Crystal	Space group	Case	Functional	Remark	Result	experiment
HfVS2Se2	Pm	sheet, 1L	rVV10	-	energy of formation -1.00 eV per atom	-
Ir5Ge7	I4mm	Ge(Ir)^{×} (10-fold site), calculated in a cell of 36 atoms	r2SCAN	-	mean outward shift of the defect site's first shell of neighbours 0.070 Å; largest shift of a host atom 0.285 Å	-
YRu2GeSi	I4mm	(100) surface, 8.3 Å film	r2SCAN	-	mean distance to the nearest neighbour 2.496 Å; distance between the film's outermost nuclei 6.489 Å; shortest distance between two atoms 2.304 Å	-
Zr3Fe	P4/mmm	Zn(Fe), on 1 of 8 sublattice sites	PBEsol	-	substitution energy -0.19 eV	-
K2NiF4-type calcium orthosilicate	-	Cu(Ca), on 1 of 10 sublattice sites	r2SCAN	-	net spin moment of the cell 1 μB; largest spin moment on one atom 0.583 μB	-
Ta3NbMn2	P4/mmm	(110) surface, 8.7 Å film	r2SCAN	-	surface energy 2.86 J/m²	-
Ga5AlP4As2	Pm	Si(P) (site 1 of 4), on 1 of 8 sublattice sites	WC	doubtful: it includes the strain energy of another functional's geometry	substitution energy 1.69 eV	-
NiAs-type TiSe	P63/mmc	Pb substituting for Ti, 1 in 18	r2SCAN	-	substitution energy 3.72 eV	-
Sb12P2Se14Te7	P1	middle one of the dopant pairs	rVV10	-	interaction energy of the pair (negative for attraction) 0.093 eV	-
Mn2AuS4	Fd-3m	Ag substituting for Au, 1 in 4	PBEsol	-	substitution energy -0.20 eV	-
BaSbAs	P2_1/m	La(Ba), on 1 of 8 sublattice sites	SG4	-	density of states within about 0.4 eV of the Fermi level 0.319 states/eV per atom	-
V4WRu	P4/mmm	(110) surface, 8.4 Å film	HSE06	-	density of states within about 0.2 eV of the Fermi level 0.673 states/eV per atom	-
Mg8Rh2Au	P-1	V(Mg)^{×} (next to 1 Au, 6 Mg and 3 Rh), pure-element reservoirs, 33-atom supercell	PET-OMat-S (machine-learned potential)	-	defect formation energy 0.95 eV	-
Ta3Al2C	P4132	-	LDA	doubtful: it includes the strain energy of another functional's geometry	energy of formation -0.47 eV per atom	-
RbKPt2O4	Amm2	(010) slab, 11.8 Å thick film	r2SCAN+rVV10	doubtful: it includes the strain energy of another functional's geometry	surface energy 0.27 J/m²	-
In5GaP4As2	P-4m2	V(In)^{×} (next to 4 As), pure-element reservoirs, 24-atom supercell	HSE06	doubtful: it includes the strain energy of another functional's geometry	defect formation energy 4.32 eV	-
Sn2Ge3Te5	Cm	(010) slab, 8.5 Å thick film	HISS	-	electron affinity 3.90 eV	-
TiFePt2	I4/mmm	(100) slab, 5.8 Å thick film	PBEsol+DMFT	-	largest lasting moment of a d shell in the paramagnet 2.718 μB; largest instantaneous moment of a d shell 2.858 μB	-
V3S4 (trivanadium tetrasulfide)	P6_3/m	-	r2SCAN	-	volume 16.5 Å³ per atom	volume 16.89 Å³/atom (100 K, diffraction)
SrHfIr2Al	I-4m2	Zr(Hf), on 1 of 5 sublattice sites	MS1	doubtful: it includes the strain energy of another functional's geometry	substitution energy 0.14 eV	-
pyrochlore-type indium pyrosilicate	-	Ga(Si), on 1 of 8 sublattice sites	r2SCAN	-	substitution energy 4.63 eV	-
YClBr2	C2/m	sheet, 1L	optPBE-vdW	-	electron affinity 3.56 eV	-
LaNiBi	P6_3/mmc	P(Bi), on 1 of 12 sublattice sites	HSE06	doubtful: it includes the strain energy of another functional's geometry	substitution energy -1.31 eV	-
CoGaSn	Ima2	-	AM05	-	density of states within about 0.4 eV of the Fermi level 0.751 states/eV per atom	-
Ag8Cu	P-31m	-	SevenNet-l3i5 (machine-learned potential)	-	volume 17.4 Å³ per atom	-
Ta3V2C5	I4/mmm	(110) slab, 8.7 Å thick film	PBEsol	-	surface energy 1.64 J/m²	-
ScAuIn	P-6m2	(11-20) slab, 9.3 Å thick film	LDA	-	density of states within about 0.2 eV of the Fermi level 1.095 states/eV per atom	-
LaPdPb	P-62m	(10-10) slab, 20.1 Å thick film	r2SCAN	-	density of states within about 0.2 eV of the Fermi level 0.452 states/eV per atom	-
Zr2WVC4	R3m	(11-20) slab, 4.7 Å thick film	N12	-	work function 3.50 eV	-
In6AlP6Sb	R3m	V(P)^{×} (site 1 of 6), pure-element reservoirs, 42-atom supercell	r2SCAN	doubtful	defect formation energy 2.71 eV	-
SrMn2Ge2	Fmmm	-	r2SCAN	-	lattice constant a 6.131 Å; lattice constant b 6.134 Å; lattice constant c 11.13 Å; density 5.441 g/cm³; mean distance to the nearest neighbour 2.733 Å; mean distance from Ge to its 4 nearest neighbours 2.575 Å	-
SnTe5	-	(100) film, roughly 11 angstroms thick	PBEsol	-	calculated band gap 0.00 eV	-